First-principles data

r²SCAN predicts that orthorhombic S1 Sc2 Si1 (space group Cmcm) has a bulk modulus of 104 GPa.
r2SCAN+U+rVV10 predicts that monoclinic Cr1 Cu1 O4 (space group P21) has a magnetic moment per atom of 0.00 Bohr magnetons per atom.
r2SCAN+rVV10 gives the (0001) facet of trigonal Li3 O5 Sc4 (space group P-3m1) a specific surface energy of 0.59 J/m^2.
r²SCAN gives cubic Al1 Ru1 Sc2 (space group Fm-3m) a volume of 17.7 A^3/atom.
r²SCAN predicts that orthorhombic H2 S1 Th1 (space group Pmmn) has a volume of 14.3 A^3/atom.
r²SCAN predicts that Sc2Ga4O9 (space group P63cm) has a magnetic moment per atom of 0.00 Bohr magnetons per atom.
r²SCAN predicts that monoclinic Na2 O10 Ti5 (space group P2/m) has a volume of 11.3 A^3/atom.
r²SCAN predicts that tetragonal Na1 Os4 Si4 Sr2 Y1 (space group P4/mmm) has a magnetic moment per atom of 0.00 Bohr magnetons per atom.
r²SCAN predicts that the (010) surface of Sc2SiAs (space group Cmcm) has a specific surface energy of 0.80 J/m^2.
r²SCAN predicts that the (001) surface of Zr4MoC2N2 (space group I4/mmm) has a specific surface energy of 1.23 J/m^2.
r²SCAN gives the (110) facet of cubic Al1 Cu1 (space group P213) a specific surface energy of 1.21 J/m^2.
r²SCAN predicts that rhombohedral B6 Ni9 Ra2 (space group R-3c) has an enthalpy of formation of -0.26 eV/atom.
HSE06 predicts that Pb2MoO5 (space group C2/m) has a calculated E_gap of 3.78 eV. Experimentally, it has a band gap of 4.25 eV (single crystal, optical absorption edge).
r²SCAN predicts that the (01-12) facet of rhombohedral Ca2 Mg1 Pd13 Si2 (space group R3m) has a specific surface energy of 1.26 J/m^2.
r²SCAN predicts that trigonal Ga1 Nb1 O6 Zr1 (space group P321) has an elastic shear modulus of 90 GPa and a Young's modulus E of 237 GPa.
r²SCAN gives triclinic Ca1 O5 Si2 (space group P-1) an elongation of the Wulff shape of 1.06, an equilibrium crystal shape (ECS) flatness of 1.1, a fraction of the Wulff shape covered by the predominant {hkl} family of 22 %, a surface energy weighted by Wulff facet area fractions of 1.14 J/m^2, a nanoparticle formation energy (size 5 nm) of -3.022 eV/atom and a Wadell sphericity of the Wulff polyhedron of 0.91.
HSE06 predicts that monoclinic Ag1 Li1 O4 Si1 Zn1 (space group Pc) has a magnetic moment per atom of 0.00 Bohr magnetons per atom.
r²SCAN predicts that rhombohedral Os1 S1 Se1 (space group R3) has an enthalpy of formation of -0.37 eV/atom.
r²SCAN gives orthorhombic Al1 Re1 Zn5 (space group Immm) a bulk modulus of 131 GPa.
HSE06 gives CsGaS2-mC16 a volume of 32.5 A^3/atom. As measured, it has a volume of 30.83 Å³/atom (diffraction).
r²SCAN predicts that tetragonal Mn2 N3 Ti1 (space group P4/mmm) has an enthalpy of formation of -1.04 eV/atom.
r²SCAN predicts that trigonal Au2 B4 Ta1 Ti2 (space group P-3m1) has a ρ_calc of 11.20 g cm⁻³, a decomposition energy (negative if stable) of 99 meV atom⁻¹, an E_coh of 6.18 eV/atom and a density of states at the Fermi level of 0.44 per eV per atom.
r²SCAN predicts that Cu2GaS3 (space group Cc) has an elastic shear modulus of 31 GPa and a Young's modulus E of 83 GPa.
r²SCAN gives orthorhombic Ga1 Hf3 N3 Th2 (space group Cmcm) a ρ_calc of 12.10 g cm⁻³, a decomposition energy (negative if stable) of 43 meV atom⁻¹, an E_coh of 6.72 eV/atom and a density of states at the Fermi level of 0.43 per eV per atom.